{"formula": "antifluorite Mg₂C", "case": "biaxial ε_∥ = +1.5%, (001) plane", "xc": "PBEsol", "theoretical bandgap energy [eV]": 0.61}
{"formula": "α-SnSe", "case": "[100] axis strained uniaxially by +1.6%", "xc": "HSE06", "theoretical bandgap energy [eV]": 1.02, "experiment": "unstrained SnSe (Pnma): band gap = 0.9 eV (approximate)"}
{"formula": "rhombohedral ScFBrI", "sg": "No. 160", "xc": "HSE06+D3(BJ)", "theoretical bandgap energy [eV]": 2.59}
{"formula": "orthorhombic Al₂AsSb", "sg": "No. 31", "xc": "HSE06", "theoretical bandgap energy [eV]": 1.45}
{"formula": "tetragonal KCsMg₂As₂", "sg": "No. 99", "xc": "PBEsol", "theoretical bandgap energy [eV]": 1.07}
{"formula": "tetragonal BeInAlSe₄", "sg": "No. 82", "xc": "LDA", "theoretical bandgap energy [eV]": 1.53}
{"formula": "rhombohedral BTe", "sg": "No. 160", "xc": "DD-r²SCANH", "theoretical bandgap energy [eV]": 2.12}
{"formula": "monoclinic Cu₂MgSiS₃Te", "sg": "No. 8", "xc": "HSE06", "theoretical bandgap energy [eV]": 2.17}
{"formula": "Ga8TeSe7", "sg": "P3m1", "xc": "HSE06+D3(BJ)", "theoretical bandgap energy [eV]": 1.48}
{"formula": "monoclinic Hf₃TaS₆TeSe", "sg": "No. 8", "xc": "MN12-SX", "theoretical bandgap energy [eV]": 0.00}
{"formula": "tetragonal AuH₄WNS₄", "sg": "No. 82", "xc": "DD-PBE0+SOC", "theoretical bandgap energy [eV]": 2.40}
{"formula": "Ti3Al", "sg": "P63/mmc", "xc": "optB88-vdW", "theoretical bandgap energy [eV]": 0.00, "experiment": "band gap = 0 eV (metallic, no gap)"}
{"formula": "W", "case": "[111] axis strained uniaxially by -0.5%", "xc": "HSE06", "theoretical bandgap energy [eV]": 0.00, "experiment": "unstrained W (Im-3m): band gap = 0 eV (a metal, no gap)"}
{"formula": "orthorhombic Ti₆Cd₂Cu", "sg": "No. 69", "case": "[010] axis strained uniaxially by +1.5%", "xc": "PBEsol", "theoretical bandgap energy [eV]": 0.00}
{"formula": "orthorhombic CSe", "sg": "No. 62", "case": "at 1 gigapascals", "xc": "DD-r²SCANH", "theoretical bandgap energy [eV]": 3.70}
{"formula": "rhombohedral AlN", "sg": "No. 160", "case": "[0001] axis strained uniaxially by -1.6%", "xc": "rSCAN", "theoretical bandgap energy [eV]": 4.40, "experiment": "unstrained AlN (wurtzite, P63mc): band gap = 6.2 eV (298 K)"}
{"formula": "tetragonal Nb₅Fe", "sg": "No. 123", "case": "biaxial ε_∥ = -0.8%, (001) plane", "xc": "HSE06", "theoretical bandgap energy [eV]": 0.00}
{"formula": "SrMg2Pd", "sg": "R3m", "xc": "HSE06", "theoretical bandgap energy [eV]": 0.00}
{"formula": "rhombohedral LaScS₂", "sg": "No. 160", "xc": "PBEsol", "theoretical bandgap energy [eV]": 0.00}
{"formula": "rhombohedral W₂GaC", "sg": "No. 160", "case": "biaxial ε_∥ = -1.2%, (0001) plane", "xc": "r2SCAN", "theoretical bandgap energy [eV]": 0.00}
{"formula": "monoclinic Ga₂BiSbSe₄Te₂", "sg": "No. 8", "case": "at the lattice parameters of In₂BiSbSe₄Te₂", "xc": "LDA", "theoretical bandgap energy [eV]": 0.00}
{"formula": "Ru2Al3", "sg": "I4/mmm", "case": "+1.12% shear strain between [100] and [001]", "xc": "HSE06", "theoretical bandgap energy [eV]": 0.00}
{"formula": "cubic Mg₃HgS₄", "sg": "No. 215", "xc": "vdW-DF-cx", "theoretical bandgap energy [eV]": 2.11}
{"formula": "tetragonal Mn₂PtPd", "sg": "No. 123", "xc": "r2SCAN", "remark": "not the ground state", "theoretical bandgap energy [eV]": 0.00}
{"formula": "tetragonal KMnSe₂", "sg": "No. 119", "xc": "HSE06", "theoretical bandgap energy [eV]": 0.00}
{"formula": "In2Ga2AsP3", "sg": "R3m", "xc": "HSE06", "theoretical bandgap energy [eV]": 0.70}
{"formula": "hexagonal BaSn₂", "sg": "No. 194", "xc": "PBEsol", "theoretical bandgap energy [eV]": 0.00}
{"formula": "trigonal In₂AlN₃", "sg": "No. 156", "case": "at 10 gigapascals", "xc": "HSE06", "theoretical bandgap energy [eV]": 1.59}
{"formula": "orthorhombic Ge₈SiC", "sg": "No. 44", "case": "biaxial ε_∥ = -3.6%, (001) plane", "xc": "PBEsol", "theoretical bandgap energy [eV]": 0.00}
{"formula": "rhombohedral B₄PAs₂Sb", "sg": "No. 160", "case": "under biaxial strain of +1% in the (112̄0) plane, other dimensions fixed", "xc": "HSE06", "theoretical bandgap energy [eV]": 1.07}
{"formula": "monoclinic TiS₃", "sg": "No. 11", "xc": "HSE06+D3", "theoretical bandgap energy [eV]": 1.05, "experiment": "band gap = 0.9 eV (77 K, photocurrent spectroscopy)"}
{"formula": "orthorhombic MgRuO₄", "sg": "No. 30", "xc": "PBEsol+DMFT", "theoretical bandgap energy [eV]": 0.00}